Computed values

With DFT-PBEsol, we obtain for the cadmium mercury zinc sulfide CdHgZn3S5 [R3m] a volume of 21.5 Å³ per atom.

Measurements on KInTe2 (I4/mcm) find a volume of 33.53 Å³/atom (diffraction). Calculations on the potassium indium telluride KInTe2 [I4/mcm] with PET-MAD-S 1.6 (machine-learned potential) yield a volume of 35.0 Å³ per atom.

Calculations on intermetallic NbCoSn [F-43m] ((001) biaxial strain, ε∥ = +1.5%, ε⊥ = 0) with DFT-PBE yield an energy relative to the unstrained cell of 8.873 meV/atom and a mean in-plane stress, positive in tension of 5.282 GPa.

With PBE+D3(BJ), we obtain for VSeTe [P-3m1] a volume of 21.7 Å³ per atom.

Calculations on ZrOSe [F-43m] (in the unit cell of ZrOS) with GW (G0W0 from PBE) yield a calculated band gap of 1.38 eV.

Calculations on Cs2Pt3S2Se2 [Fmm2] with PET-OMAD-S+D3(BJ) (machine-learned potential) yield a shear modulus (Hill average) of 11.17 GPa, a Young's modulus (Hill average) of 29.76 GPa, a Poisson's ratio (Hill average) of 0.332, a longitudinal speed of sound in a polycrystal of 2.368 km/s, a transverse speed of sound in a polycrystal of 1.188 km/s and an elastic Debye temperature of 135.6 K.

Calculations on GeSiO4 [Cmmm] (uniaxial [001] strain of -1.2%) with rigid-ion Morse (force field) yield a volume of 8.8 Å³ per atom.

Calculations on the lanthanum nickel oxide La4Ni3O10 [I4/mmm] (uniaxial [001] strain of +0.5%) with DFT-PBEsol yield a density of states within about 0.4 eV of the Fermi level of 0.234 states/eV per atom, a spin polarisation near the Fermi level of -9.19 %, an energy relative to the unstrained cell of 0.223 meV/atom and a uniaxial stress, positive in tension of 1.063 GPa.

With CHGNet 0.3.0 (machine-learned potential), we obtain for a sheet of Sn2SSe3 (remark: doubtful: the cells may differ in a second way, such as a distortion that only some of them made, so their differences needn't come from the stated change) a mean in-plane Young's modulus of the sheet of 14.20 N/m.

Calculations on intermetallic Li2ZnAl [Fm-3m] with DFT-PBE yield a formation energy of -0.12 eV per atom.

With DFT-r2SCAN, we obtain for the iron cobalt nickel silicide Fe3Co4Ni2Si3 [P-3m1] (remark: doubtful: the average over energy may be far from the value at the Fermi level itself, and can even change the other way) a density of states within about 0.4 eV of the Fermi level of 0.506 states/eV per atom.

With RPBE, we obtain for the tungsten nitride WN [P63/mmc] a density of states within about 0.2 eV of the Fermi level of 0.306 states/eV per atom.

With DFT-PBEsol, we obtain for intermetallic MnCoFe6 [Pmm2] (under 8 GPa) a volume of 9.7 Å³ per atom.

Calculations on the hafnium titanium vanadium nitride HfTi2V2N5 [R-3m] (uniaxial [0001] strain of -1.6%) with DFT-r2SCAN yield a lattice constant a of 3.043 Å, a lattice constant c of 35.73 Å, a density of 7.755 g/cm³, a mean distance to the nearest neighbour of 2.107 Å, a shortest distance from Hf to its first shell of neighbours of 2.170 Å and a longest distance from Hf to its first shell of neighbours of 2.170 Å.

Calculations on the barium bismuth tantalum oxide Ba2BiTaO6 [Amm2] with MACE-MPA-0 (machine-learned potential) yield a lowest optical phonon at the zone centre (negative if imaginary) of 13.70 cm⁻¹.

Calculations on the lead zirconium titanium oxide Pb2ZrTiO6 [I4mm] (biaxial ε∥ = -0.75%, (001) plane) with PET-OMat-S (machine-learned potential) yield a volume of 14.3 Å³ per atom.

With BLYP, we obtain for NbOsO4 [Cmmm] (-1% uniaxial strain along [100]) a density of states within about 0.2 eV of the Fermi level of 0.567 states/eV per atom.

With DFT-PBEsol, we obtain for Y2InGaO6 [P-6m2] a mean electron effective mass of 0.38 electron masses.

With PET-OMat-S (machine-learned potential), we obtain for Zr2CSi [Pmmn] a formation energy of -0.69 eV per atom.

Calculations on Pb2ZrSnO6 [R3m] with DFT-PBE yield a density of 8.146 g/cm³, a mean distance to the nearest neighbour of 2.139 Å, a lattice constant a of 5.888 Å, a lattice constant c of 14.67 Å and a shortest distance from Pb to another atom of 2.465 Å.

With DFT-r2SCAN, we obtain for the barium strontium tin oxide Ba4SrSn5O15 [P4/mmm] a lattice constant a of 4.122 Å, a lattice constant c of 20.61 Å, a density of 6.975 g/cm³ and a mean distance to the nearest neighbour of 2.226 Å.

With DFT-PBEsol, we obtain for TaHf4C2N3 [R-3m] (biaxial ε∥ = +1.6%, (0001) plane) a strain normal to the (0001) plane of -1.217 %.

Measurements on NbN (P63/mmc) find a volume of 10.55 Å³/atom (diffraction). With AM05, we obtain for delta′-NbN [P63/mmc] (started as P63/mmc) a volume of 10.6 Å³ per atom.

Calculations on SnGeTe2 [Pmn21] with DFT (LDA) yield a calculated band gap of 0.19 eV.

With PET-OMat-S (machine-learned potential), we obtain for SnSi2Ge3 [P3m1] a formation energy of 0.08 eV per atom.

Calculations on α-quartz SiO2 [P3221] with DFT-PBE (remark: doubtful: it includes the strain energy of another functional's geometry) yield an energy relative to the Cc structure of -13.43 meV/atom.

With DFT-PBEsol, we obtain for the lead zinc selenide PbZnSe2 [P3m1] a calculated band gap of 0.68 eV.

With PBE+D3(BJ)-ATM, we obtain for the indium gallium aluminum sulfide In2GaAlS6 [P-6m2] an elastic constant C13 of 46.15 GPa, an elastic constant C33 of 150.3 GPa, an elastic constant C44 of 40.02 GPa, a Poisson's ratio (Hill average) of 0.336, a longitudinal speed of sound in a polycrystal of 5.397 km/s and a transverse speed of sound in a polycrystal of 2.685 km/s.

With SevenNet-0 (machine-learned potential), we obtain for the lanthanum yttrium oxide La5YO9 [R3] a bulk modulus of 111 GPa.

With GW (G0W0 from PBE), we obtain for ZrHf2SSe5 [P3m1] a calculated band gap of 1.05 eV.

With PBE+D3(BJ), we obtain for Sn3S5Se [P3m1] a lattice constant a of 3.696 Å, a lattice constant c of 17.50 Å, a density of 4.775 g/cm³ and a mean distance to the nearest neighbour of 2.602 Å.

With PET-OMAD-S (machine-learned potential), we obtain for the scandium indium aluminum nitride ScInAlN3 [I4mm] a volume of 10.8 Å³ per atom.